With r2SCAN+rVV10, we obtain for Rb3K2NaBr6 in C2/m a cell volume per atom of 35.8 Å^3/atom.
Calculations on Ag5Cl2F3 in C2/m, No. 12 with DFT (r2SCAN) yield a cell volume per atom of 17.2 Å^3/atom.
Experiment gives NiGe (Pnma) a volume of 13.40 Å³/atom (diffraction). With DFT (r2SCAN), we obtain for NiGe in P4/nmm, No. 129 a cell volume per atom of 13.0 Å^3/atom.
Calculations on HfCdK2S4 in P2/m, No. 10 with DFT (r2SCAN) yield a cell volume per atom of 23.9 Å^3/atom.
With DFT (r2SCAN), we obtain for MoGdN3 in C2/c, No. 15 a cell volume per atom of 15.0 Å^3/atom.
With DFT (r2SCAN), we obtain for MnZn4S5 in Cm, No. 8 a cell volume per atom of 19.9 Å^3/atom.
Calculations on GaAgCa3 in Cmcm, No. 63 with DFT (r2SCAN) yield a cell volume per atom of 28.2 Å^3/atom.
Calculations on Ta5V in Cmmm with DFT (r2SCAN) yield a cell volume per atom of 17.5 Å^3/atom.
As measured, ErBiGeO5 (Pbca) has a volume of 13.86 Å³/atom (diffraction). Calculations on ErBiGeO5 in Pbca with DFT (r2SCAN) yield a cell volume per atom of 13.9 Å^3/atom.
Calculations on Zn6AuCo in C2/m, No. 12 with DFT (r2SCAN) yield a cell volume per atom of 14.2 Å^3/atom.
Calculations on Sn2AuPd4Ca in R-3m, No. 166 with DFT (r2SCAN) yield a cell volume per atom of 18.0 Å^3/atom.
Calculations on ZnNi7Fe4 in P-1, No. 2 with DFT (r2SCAN) yield a cell volume per atom of 11.2 Å^3/atom.